Simulation summary

At the r²SCAN level, tetragonal BaPaPO$_2$ (P4mm) shows an electron DOS effective mass of 9.0 mₑ, a N$_c$ at 300 K of 6.8e+20 per cm³, a ΔE to next CB of 0.01 eV, an effective mass of a hole (m*$_h$) of 0.76 mₑ, a density-of-states mass m$_d$* for holes of 1.5 mₑ and a VB effective density of states at 300 K of 4.4e+19 per cm³.
According to r²SCAN, Sc4GeSe2S (P2/m) has a density of states at the Fermi level of 0.38 per eV per atom.
At the r²SCAN+U level, triclinic CuHg$_2$NiF$_8$ (P$\bar{1}$) shows an average QTAIM atomic volume of Cu of 10.8 Å³, an average QTAIM atomic volume of Hg of 17.3 Å³, an average QTAIM atomic volume of Ni of 9.0 Å³ and an average QTAIM atomic volume of F of 12.9 Å³.
At the HSE06 level, monoclinic Li$_2$YReN$_4$ (C2) shows a calculated minimum direct band gap of 3.61 eV, a calculated band gap including spin-orbit coupling of 3.32 eV and a calculated smallest same-k valence-to-conduction gap with SOC of 3.57 eV.
At the r²SCAN level, ErFe2Si2 (I4/mmm) shows an average interband dielectric loss factor ε″ over the 800–2500 nm band of 27.
At the r²SCAN level, tetragonal MgTa$_2$Pt$_9$ (P4/mmm) shows a Ta 5d PDOS at E$_F$ (states/eV/Ta atom) of 0.17 and a Pt 5d PDOS at E$_F$ (states/eV/Pt atom) of 0.046.
At the r²SCAN level, orthorhombic Sc$_2$InIrO$_8$ (Cmmm) shows a density of states at the Fermi level of 0.16 per eV per atom.
At the r²SCAN level, tetragonal Sr$_2$Pt$_4$Sn$_3$Sb (P$\bar{4}$m2) shows a volumetric mass density of 10.2 g/cc.
According to r²SCAN, tetragonal CoNi$_3$ (I4/mmm) has a ΔE$_f$ of 0.01 eV atom⁻¹.
According to r²SCAN, hexagonal ScRh$_3$B$_2$ (P6/mmm) has a bare intraband plasma frequency ħω_p of 4.04 eV, a smallest eigenvalue of the unscreened plasma frequency tensor of 3.53 eV, a lowest plasmon energy of 17.63 eV, a plasmonic figure of merit −ε′/ε″ at 633 nm of 0.01, a solar energy absorption of an opaque layer of 48 % and a visible light transmission (VLT) through a 10 nm film of 30 %.
According to r²SCAN, Ba2Ir2In (C2/c) has a shear elastic modulus of 25.6 GPa, a tensile modulus of 67.4 GPa, a transverse contraction ratio of 0.32, a volumetric mass density of 9.45 g/cc, a bulk modulus B of 59.9 GPa and a Ranganathan–Ostoja-Starzewski anisotropy index of 0.27.
According to r²SCAN, orthorhombic MnAlGe (Pnma) has an average QTAIM atomic volume of Mn of 13.6 Å³, an average QTAIM atomic volume of Al of 10.5 Å³ and an average QTAIM atomic volume of Ge of 19.3 Å³.
According to r²SCAN, orthorhombic Y$_6$Ag$_5$Sn (Immm) has an electron occupation of the 4d subshell per yttrium atom of 2.1, a centre of gravity of the occupied Y 4d states with respect to the Fermi energy of -2.01 eV, an electron occupation of the 4d subshell per silver atom of 9.7, a centre of gravity of the occupied Ag 4d states with respect to the Fermi energy of -5.20 eV, an electron occupation of the 5s subshell per tin atom of 1.4 and a centre of gravity of the occupied Sn 5s states with respect to the Fermi energy of -7.82 eV.
At the r²SCAN level, cubic ordered NiGa$_{0.5}$Al$_{0.5}$ (Fm$\bar{3}$m) shows a CIELAB lightness L* of 65, an a* value of 5, a CIELAB yellow-blue coordinate b* of -14 and a C* value in CIELAB color space of 15.
At the r²SCAN+rVV10 level, monoclinic CsTlPuSe$_3$ (P2$_1$/m) shows a splitting between the top valence band and the next same-spin band of 0.05 eV.
According to r²SCAN, C15b-type YbCu$_4$In has a shear elastic modulus of 50.1 GPa, a tensile modulus of 130 GPa, a transverse contraction ratio of 0.30, a volumetric mass density of 9.83 g/cc, a bulk modulus B of 108 GPa and a Ranganathan–Ostoja-Starzewski anisotropy index of 0.20. In the lab, YbCu4In (F-43m) shows a bulk modulus of 100 GPa (300 K).
At the r²SCAN+rVV10 level, triclinic C$_{22}$H$_{12}$N$_2$O$_2$S (P$\bar{1}$) shows an electron effective mass along the a axis of 3.1 mₑ and an electron effective mass at 9° from the b axis of 33 mₑ.
At the r²SCAN level, trigonal KNaIrF$_6$ (P312) shows a minimum Ir–F interatomic distance of 1.95 angstrom, a minimum Na–F interatomic distance of 2.30 angstrom and a minimum K–F interatomic distance of 2.65 angstrom.
According to r²SCAN, Zr2AuN (Cmcm) has a bare plasma frequency ω$_{pl}$ of 3.21 eV, a √⟨v_F²⟩ of 5.02 ×10⁵ m/s, a figure of merit ρ$_{0λ}$ of 25.0 ×10⁻¹⁶ Ω m², a lowest Drude plasma frequency of 2.59 eV, a largest principal value of ω$_p$ of 3.83 eV and a ρ$_{0λ}$ along the best axis of 18.3 ×10⁻¹⁶ Ω m².
At the r²SCAN level, Sc3NiAl3Sn2 (P-62m) shows a V$_{zz}$ at the Sn nucleus of -11.3 ×10²¹ V/m² and a tin electric field gradient (EFG) asymmetry parameter of 0.00.
According to r²SCAN, monoclinic MnFe$_3$As$_4$ (Pm) has a resistivity–mean free path product along the worst axis of 69.0 ×10⁻¹⁶ Ω m² and a degree of spin polarization of the current of -67 %.
According to r²SCAN, Zr2IrAu (Amm2) has a R at λ = 450 nm of 49 %, a R at λ = 550 nm of 49 %, a R at λ = 633 nm of 50 % and a R at λ = 650 nm of 51 %.
According to r²SCAN, trigonal LiNpCu$_2$P$_2$ (P$\bar{3}$m1) has an average QTAIM atomic volume of Li of 3.1 Å³, an average QTAIM atomic volume of Np of 20.4 Å³, an average QTAIM atomic volume of Cu of 13.4 Å³ and an average QTAIM atomic volume of P of 20.7 Å³.
According to r²SCAN, Hf9Mo4S (P63/mmc) has a Hf 5d PDOS at E$_F$ (states/eV/Hf atom) of 0.71, a Mo 4d PDOS at E$_F$ (states/eV/Mo atom) of 0.54 and a S 3p PDOS at E$_F$ (states/eV/S atom) of 0.034.
According to r²SCAN+rVV10, rhombohedral Na$_2$LaInCl$_6$ (R3) has a minimum Na–Cl interatomic distance of 2.72 angstrom, a minimum La–Cl interatomic distance of 2.80 angstrom and a minimum In–Cl interatomic distance of 3.08 angstrom.
According to r²SCAN, hexagonal Ca$_2$La$_3$Si$_3$O$_{13}$ (P6$_3$/m) has an electron occupation of the 2p subshell per oxygen atom of 5.0 and an occupied O 2p band center relative to the valence band maximum of -1.83 eV.
According to r²SCAN, Ca2LaPd4Ga2 (C2/m) has a real relative permittivity (n² − k²) at 633 nm of -6.1 and an absorptive part ε$_2$ of the complex permittivity for 633 nm light of 9.0.
According to r²SCAN, orthorhombic FeCoP (Pnma) has a V$_{zz}$ at the P nucleus of -2.32 ×10²¹ V/m² and a phosphorus electric field gradient (EFG) asymmetry parameter of 0.27.
According to r²SCAN, monoclinic Li$_2$HgP$_4$O$_{12}$ (P2$_1$/c) has a minimum P–O interatomic distance of 1.49 angstrom, a minimum Li–O interatomic distance of 1.97 angstrom and a minimum Hg–O interatomic distance of 2.12 angstrom.
At the r²SCAN+U level, monoclinic Ba$_2$VOF$_6$ (Cc) shows an elastic stiffness C46 of 1.4 GPa.
At the r²SCAN level, monoclinic Sr$_3$CuGa$_3$ (C2/m) shows an average QTAIM charge of Sr of 1.29 e, an average QTAIM charge of Cu of -0.75 e and an average QTAIM charge of Ga of -1.04 e.
At the r²SCAN+U level, M2-phase VO$_2$ shows a relative change in magnetic moment per unit volumetric strain, (dM/M)/(dV/V) of 0.72 and a bulk modulus B of 209 GPa. In the lab, VO2 (C2/m) shows a bulk modulus of 129.1 GPa (nanostructure, X-ray diffraction in a diamond anvil cell).